{"compound": "Zn2TaN3", "space_group": "Cmc21", "method": "G0W0 from r²SCAN (with r²SCAN's spin-orbit coupling added)", "computed least direct gap by G0W0 with spin-orbit coupling [eV]": 3.69, "computed excess of the least direct gap over the band gap by G0W0 with spin-orbit coupling [eV]": 0.09}
{"compound": "intermetallic Y₃Cu₂In₃", "space_group": "P-62m, #189", "method": "r²SCAN+rVV10", "ratio of the second-greatest to the greatest of the three principal plasma energies": 0.57, "share of sunlight that a flat surface absorbs [%]": 41, "transmittance of daylight through a film 10 nm thick [%]": 31, "plasmonic quality −ε1/ε2 at 633 nm": 0.40, "reflectance at 633 nm [%]": 61, "contrast of the reflectance between polarisations at 633 nm [points]": 2}
{"compound": "KCO2N5", "space_group": "P21/c", "method": "r2SCAN meta-GGA", "highest vibration at Γ, without the longitudinal shift [cm⁻¹]": 1558, "scattering efficiency of the strongest Raman line between 120 and 400 cm⁻¹ [10⁻⁹ per cm and steradian]": 71.3, "share of the strongest Raman line between 120 and 400 cm⁻¹ in the spectrum's area [%]": 8, "scattering efficiency of all the Raman lines between 120 and 400 cm⁻¹, longitudinal ones aside [10⁻⁹ per cm and steradian]": 286.3}
{"compound": "Cu₂SiSeS₂", "space_group": "Imm2, #44", "method": "Boltzmann equation in r²SCAN", "share of the lattice thermal conductivity that is tunnelling between modes at 300 K by the Boltzmann equation in r2SCAN [%]": 2.03, "ratio of the best direction's lattice thermal conductivity to the worst's at 300 K by the Boltzmann equation in r2SCAN": 1.52, "lattice thermal conductivity in its worst direction at 300 K by the Boltzmann equation in r2SCAN [W/(m K)]": 4.06, "mean width of the phonons, as a share of their frequency, in r2SCAN at 300 K [%]": 3.2, "mean lattice thermal conductivity in r2SCAN at 300 K [W/(m K)]": 4.92}
{"compound": "Sr2PdO4", "space_group": "I4/mmm", "method": "r2SCAN meta-GGA", "volume [Å³/atom]": 13.9}
{"compound": "rhodonite (manganese(II) metasilicate)", "space_group": "P-1, #2", "method": "HSE06, on the structure from r²SCAN+U", "electronic permittivity": 2.99}
{"compound": "PbZrO4", "space_group": "I41/a", "method": "r2SCAN meta-GGA", "volume [Å³/atom]": 12.2}
{"compound": "lanthanum magnesium silicide La₃Mg₄Si₄", "space_group": "Immm, #71", "system": "(107) face", "method": "r2SCAN meta-GGA", "surface energy [J/m2]": 0.91}
{"compound": "zinc beryllium sulfide Zn₃BeS₄", "space_group": "I-42m, #121", "method": "r2SCAN meta-GGA", "computed band gap [eV]": 3.36}
{"compound": "titanium niobium carbide TiNb₂C₂", "space_group": "C2/c, #15", "method": "r²SCAN with the coupling to phonons", "Sommerfeld coefficient γ in r2SCAN, with any correction for spin-orbit coupling [mJ/(mol K²)]": 13.46}
{"compound": "Zn₂GeTe₄", "space_group": "I-42m, #121", "method": "r2SCAN meta-GGA", "electronic permittivity by r2SCAN": 9.58}
{"compound": "chalcopyrite magnesium silicon arsenide", "space_group": "I-42d, #122", "method": "HSE06 hybrid DFT", "volume [Å³/atom]": 23.4}
{"compound": "orthorhombic yttrium indate", "method": "DD-r²SCANH with spin-orbit coupling", "computed band gap [eV]": 5.32, "expt.": "YInO3 (P63cm): band gap = 3.8 eV (powder, diffuse reflectance edge)"}
{"compound": "intermetallic SrPtIn", "space_group": "Pnma, #62", "method": "the bands' velocities (r²SCAN, with PBEsol's spin-orbit correction)", "plasma energy in r2SCAN [eV]": 3.54}
{"compound": "intermetallic La₂PdCu₃", "space_group": "Imm2, #44", "method": "r2SCAN meta-GGA", "shear modulus [GPa]": 14, "Young's modulus [GPa]": 40}
{"compound": "hafnium molybdenum nitride Hf₃MoN₆", "space_group": "Cmc2₁, #36", "method": "r2SCAN meta-GGA", "density [g/cm³]": 9.81, "energy above competing phases [meV/atom]": 53, "cohesive energy [eV/atom]": 6.77}
{"compound": "CdLi₂GeS₄", "space_group": "Pmn2₁, #31", "method": "r²SCANh", "static permittivity": 7.3}
{"compound": "tetradymite-type Sb₂Te₂Se", "space_group": "R-3m, #166", "method": "vdW-DF-cx", "density [g/cm³]": 6.37, "energy above competing phases [meV/atom]": -10, "states at Fermi level [per eV per atom]": 0.00}
{"compound": "gadolinium gallium oxide Gd₃GaO", "space_group": "Pnma, #62", "system": "temperature: 300", "method": "Boltzmann equation in r²SCAN", "mean width of the phonons, as a share of their frequency, at 300 K by the Boltzmann equation in r2SCAN [%]": 2.35, "share of the lattice thermal conductivity that is tunnelling between modes at 300 K by the Boltzmann equation in r2SCAN [%]": 7.75}
{"compound": "CdGeO3", "space_group": "C2/c", "method": "strained cells' levels (r²SCAN, without spin-orbit coupling)", "electrons' deformation potential [eV]": 4.2}
{"compound": "Zr3TlN", "space_group": "Cmcm", "method": "r2SCAN meta-GGA", "volume [Å³/atom]": 18.7}
{"compound": "V5Ge3C", "space_group": "P63/mcm", "method": "r2SCAN meta-GGA", "largest atomic moment [μB]": 0.87, "magnetisation [T]": 0.00, "size of the spin polarisation at Fermi level [%]": 0.00, "lead of parallel spins over the best other order [meV per magnetic atom]": -9}
{"compound": "infinite-layer barium cuprate", "method": "r2SCAN meta-GGA", "density [g/cm³]": 6.41, "energy above competing phases [meV/atom]": 66, "cohesive energy [eV/atom]": 4.70, "states at Fermi level [per eV per atom]": 0.09}
{"compound": "SnZnCu₂Te₂Se₂", "space_group": "C2, #5", "method": "HSE06 hybrid DFT", "computed least direct gap [eV]": 0.56}
{"compound": "manganese iron boride MnFe₂B₄", "space_group": "Immm, #71", "method": "r2SCAN meta-GGA", "density [g/cm³]": 6.28, "energy above competing phases [meV/atom]": 29, "cohesive energy [eV/atom]": 5.59, "states at Fermi level [per eV per atom]": 0.25}
{"compound": "tantalum selenide Ta₃Se₂", "space_group": "I4/mmm, #139", "method": "the Boltzmann equation for a metal (r²SCAN, scaled by Ziman's formula, with PBEsol's spin-orbit correction)", "phonon-limited resistivity at 77 K by Ziman's formula in r2SCAN, with any correction for spin-orbit coupling [μΩ cm]": 6.76}
{"compound": "intermetallic Zr₃Ru₄In", "space_group": "R-3m, #166", "method": "r2SCAN meta-GGA", "density [g/cm³]": 9.67, "energy above competing phases [meV/atom]": -47, "cohesive energy [eV/atom]": 6.20, "states at Fermi level [per eV per atom]": 0.45}
{"compound": "orthorhombic germanium(II) sulfide", "space_group": "Pnma, #62", "system": "temperature: 300, mass of: S, mass: 72.6", "method": "Boltzmann equation in r²SCAN+rVV10, with S's mass set to 72.6", "share of the lattice thermal conductivity that is tunnelling between modes at 300 K by the Boltzmann equation in r2SCAN, with one element's mass changed [%]": 3.35, "share of the heat-carrying phonons' scattering that is by four-phonon collisions at 300 K by the Boltzmann equation in r2SCAN, with one element's mass changed [%]": 8.8, "free path beyond which half of the heat is carried at 300 K by the Boltzmann equation in r2SCAN, with one element's mass changed [nm]": 21.7, "lattice thermal conductivity along a at 300 K by the Boltzmann equation in r2SCAN, with one element's mass changed [W/(m K)]": 1.63, "lattice thermal conductivity along b at 300 K by the Boltzmann equation in r2SCAN, with one element's mass changed [W/(m K)]": 10.61, "lattice thermal conductivity along c at 300 K by the Boltzmann equation in r2SCAN, with one element's mass changed [W/(m K)]": 4.13}
{"compound": "ZnBa₂TeO₆", "space_group": "Fm-3m, #225", "method": "r2SCAN meta-GGA", "energy of formation [eV/atom]": -2.22}
{"compound": "Tl₄Si₅O₁₂", "space_group": "C2/c, #15", "method": "HSE06 hybrid DFT", "computed least direct gap [eV]": 4.16}
{"compound": "lithium samarium double molybdate (LiSmMo₂O₈)", "space_group": "P2/c, #13", "method": "r2SCAN meta-GGA", "energy of formation [eV/atom]": -2.58}
{"compound": "CaFe2O4-type magnesium aluminium oxide", "method": "Boltzmann equation in r²SCAN", "share of the lattice thermal conductivity that is tunnelling between modes at 300 K by the Boltzmann equation in r2SCAN [%]": 11.11, "ratio of the best direction's lattice thermal conductivity to the worst's at 300 K by the Boltzmann equation in r2SCAN": 2.71, "lattice thermal conductivity in its worst direction at 300 K by the Boltzmann equation in r2SCAN [W/(m K)]": 5.95, "mean width of the phonons, as a share of their frequency, at 300 K by the Boltzmann equation in r2SCAN [%]": 1.83, "mean lattice thermal conductivity in r2SCAN at 300 K [W/(m K)]": 9.43, "expt.": "MgAl2O4 (spinel, Fd-3m): thermal conductivity = 15.1 W/(m K) (ceramic)"}